HISS run on rock-salt yttrium nitride, +1% (001) biaxial strain (remark: without LO-TO splitting) finished: highest Γ-point phonon frequency = 267 cm⁻¹
GGA-PBEsol run on ordered Zr0.5Ti0.5GeTe [P4mm, tetragonal] (remark: without LO-TO splitting) finished: highest Γ-point phonon frequency = 270 cm⁻¹
PET-OMat-S (machine-learned potential) run on VReP2 [P-3m1, trigonal] (remark: without LO-TO splitting) finished: highest Γ-point phonon frequency = 437 cm⁻¹
r²SCAN run on ZnTe [R3m] (remark: without LO-TO splitting) finished: highest Γ-point phonon frequency = 188 cm⁻¹; vs lab value: ZnTe (zinc blende, F-43m): highest zone-centre phonon = 177 cm⁻¹ (single crystal, 300 K, off-resonance Raman)
HISS run on La3As2Te [Immm, orthorhombic] (remark: without LO-TO splitting) finished: highest Γ-point phonon frequency = 176 cm⁻¹
r²SCAN run on K2PbGeBr6 [R3, rhombohedral], at a pressure of 3 GPa (remark: without LO-TO splitting) finished: highest Γ-point phonon frequency = 180 cm⁻¹
EAM (force field) run on PtAg5 [Cmmm] (remark: without LO-TO splitting) finished: highest Γ-point phonon frequency = 188 cm⁻¹
GGA-PBEsol run on Sn2Si2CGe3 [Amm2], -4.5% uniaxial strain along [001], other dimensions held (remark: without LO-TO splitting) finished: highest Γ-point phonon frequency = 538 cm⁻¹
MACE-MPA-0 (machine-learned potential) run on Ga7P2As4Sb [R3m, rhombohedral] (remark: without LO-TO splitting) finished: highest Γ-point phonon frequency = 349 cm⁻¹
GGA-PBEsol run on NiPd3Co4 [C222, orthorhombic] (remark: without LO-TO splitting) finished: highest Γ-point phonon frequency = 269 cm⁻¹
HISS run on CaZnGa2Al [I-4m2, tetragonal], -1.5% (001) biaxial strain (remark: without LO-TO splitting) finished: highest Γ-point phonon frequency = 287 cm⁻¹
CHGNet 0.3.0 (machine-learned potential) run on PbSnTe2 [R3m, rhombohedral], -1.2% [1-100] uniaxial strain (remark: without LO-TO splitting) finished: highest Γ-point phonon frequency = 98 cm⁻¹; vs lab value: unstrained Pb0.5Sn0.5Te (alloy, cubic rocksalt, Fm-3m): highest zone-centre phonon = 41.13 cm⁻¹ (300 K, inelastic neutron scattering)
GGA-PBEsol run on Cu2ZrSe3 [C2/m, monoclinic] (remark: without LO-TO splitting) finished: highest Γ-point phonon frequency = 273 cm⁻¹
r²SCAN run on BaMg2In2 [I4/mmm, tetragonal], same cell size and shape as BaMg2Au2 (remark: without LO-TO splitting) finished: highest Γ-point phonon frequency = 270 cm⁻¹
GGA-PBEsol run on K2AcYSe4 [P2/m] (remark: without LO-TO splitting) finished: highest Γ-point phonon frequency = 180 cm⁻¹
GGA-PBEsol run on ScTlSnBr6 [P312], +0.75% uniaxial strain along [1-100] (remark: without LO-TO splitting) finished: highest Γ-point phonon frequency = 228 cm⁻¹